First-principles data

[PBEsol] Ca2Ta2O7 [Fd-3m]: volume = 12.8 Å³ per atom [expt.: volume 12.67 Å³/atom (diffraction)]